r2SCAN gives MnCaF6 (space group #12) a density of 2.890 g/cm3, a mean nearest-neighbour (NN) spacing of 1.865 Å, a cell length a of 9.310 Å, a b-axis length of 5.744 Å, a c-axis lattice parameter of 5.437 Å and a conventional unit cell angle β of 124.3 deg. As measured, MnCaF6 (LiSbF6 type, R-3) has a density of 3.07 g/cm³ (powder, X-ray density).
PBEsol predicts that NiPt5Zn4 (space group P4/mmm) has an elastic stiffness constant C44 of 95.99 GPa, a Hill-averaged Poisson ratio of 0.343, a polycrystalline P-wave velocity of 4.449 km/s, a shear sound speed (polycrystalline) of 2.173 km/s and an elastic Debye temperature θD of 303.4 K.
PBEsol predicts that Pb2ErSbO6 (space group Fm-3m) has a ΔEf of -1.84 eV atom⁻¹.
r2SCAN gives RuCrP (space group #62) (biaxial ε∥ = +2.4%, (001) plane) a total magnetic moment per atom of 0.00 μB/atom.
HSE06 gives CoRhTiGe (space group #160) (biaxial ε∥ = -0.8%, (0001) plane) a maximum atom-resolved spin moment of 1.754 μ_B.
PET-OMat-S (machine-learned potential) predicts that Hf5Ge3 (space group P63/mcm) (-1.5% biaxial strain in the (0001) plane) has a cell volume per atom of 18.8 Å^3/atom.
MS0 gives FeTi2ScO6 (space group #146) a maximum atom-resolved spin moment of 3.632 μ_B.
PET-OMat-S (machine-learned potential) gives Al4NBi3 (space group #38) (under 4 GPa pressure) a cell volume per atom of 21.3 Å^3/atom.
PBEsol gives Cd2SSe (space group #156) a cell volume per atom of 26.5 Å^3/atom.
MACE-MPA-0 (machine-learned potential) predicts that TiCs2Cl4IBr (space group #107) has a B0 of 6 GPa.
r2SCAN gives WMgSe4 (space group #13) a ΔEf of -0.54 eV atom⁻¹.
PET-MAD-S 1.6 (machine-learned potential) predicts that Cd2ZnBe2SSe4 (space group #1) (Cm chemical order, 42% hetero-pairs) has a cell volume per atom of 21.8 Å^3/atom.
PET-OMAD-S (machine-learned potential) predicts that Nb4Au (space group Fmmm) (+1.2% uniaxial strain along [001]) has a strain energy per atom of 0.863 meV atom⁻¹ and a longitudinal stress in uniaxial tension (+) or compression (−) of 1.333 GPa.
optB88-vdW predicts that C8H10N2 (space group P21/c) (at 2 GPa) (remark: doubtful) has an average electron effective mass of 1.76 m0.
r2SCAN gives MgCu2TiTe4 (space group I-4) a computed direct gap Eg,dir of 1.101 eV.
r2SCAN gives CdCu2SiSSe3 (space group #8) a shear sound speed (polycrystalline) of 2.280 km/s and an elastic Debye temperature θD of 273.6 K.
PBEsol gives NiPdZr2Si4 (space group #6) a density of states N(E) averaged over approximately EF ± 0.2 eV of 0.543 states/eV per atom.
r2SCAN gives Bi4Sc2Ba3 (space group #12) (biaxial ε∥ = -0.75%, (100) plane) a strain energy per atom of 0.832 meV atom⁻¹ and an average in-plane stress (tensile positive) of -0.368 GPa.
PET-OMAD-S (machine-learned potential) predicts that Pd2Ba (space group #191) has a minimum optical phonon frequency ω_min at the Γ point (imaginary modes negative) of 71.55 1/cm.
PET-OMat-S (machine-learned potential) gives Pb2CaNBi (space group #123) a ΔEf of -0.13 eV atom⁻¹.
r2SCAN predicts that PdCuMg4Ge2 (space group #187) ([1-100] axis strained uniaxially by +2%) has a mean transverse strain ε_trans of -0.791 %.
HSE06+D3 predicts that CBr2Se4 (space group #33) ([010] axis strained uniaxially by -1.5%) has a computed energy band gap of 2.46 eV.
LDA predicts that CaMn2P2 (space group I4/mmm) (+0.5% biaxial strain in the (001) plane) has a total magnetic moment per atom of 0.35 μB/atom.
MACE-MPA-0+D3(BJ) (machine-learned potential) gives MgZnSiO4 (space group Cm) (remark: without LO-TO splitting) a highest-frequency Γ mode without LO–TO splitting of 777 1/cm.
r2SCAN predicts that r-Al2Ti (biaxial ε∥ = +1%, (001) plane) has a cell volume per atom of 15.9 Å^3/atom. Experimentally, unstrained Al2Ti (Cmmm) has a volume of 16.09 Å³/atom (diffraction).
r2SCAN0 predicts that AuSrO2 (space group #12) ([010] axis strained uniaxially by -1.5%) has a computed energy band gap of 3.88 eV.
LDA predicts that CdBaAsF (space group #129) ([001] axis strained uniaxially by -1.5%) has an average electron effective mass of 0.23 m0.
GLLB-SC predicts that ZrHf3O8 (space group #115) has an average electron effective mass of 1.21 m0.
r2SCAN gives SiGe3N4O2 (space group #1) (biaxially strained by +4.5% in the (001) plane, cell otherwise fixed) a harmonic mean of the directional hole effective masses of 3.719 m0 and an average in-plane stress (tensile positive) of 11.96 GPa.
PBEsol predicts that silicon carbide (space group #156) ([1-100] axis strained uniaxially by -1%) has an average electron effective mass of 0.35 m0. In experiments on unstrained SiC (α, wurtzite, P63mc), the electron mass is 0.6 m_e.
PBEsol gives Al5NiCoTa (space group #25) a density of states N(E) averaged over approximately EF ± 0.2 eV of 0.467 states/eV per atom, a polycrystalline shear modulus in the Voigt-Reuss-Hill approximation of 83.03 GPa, an isotropic Young's modulus in the Voigt–Reuss–Hill (VRH) scheme of 209.9 GPa, a Hill-averaged Poisson ratio of 0.264, a polycrystalline P-wave velocity of 6.292 km/s and a shear sound speed (polycrystalline) of 3.563 km/s.
r2SCAN gives IrBa2O4 (space group #139) (biaxial ε∥ = +0.8%, (100) plane) a density of states N(E) averaged over approximately EF ± 0.2 eV of 0.503 states/eV per atom, a strain energy per atom of 1.205 meV atom⁻¹ and an average in-plane stress (tensile positive) of 1.530 GPa.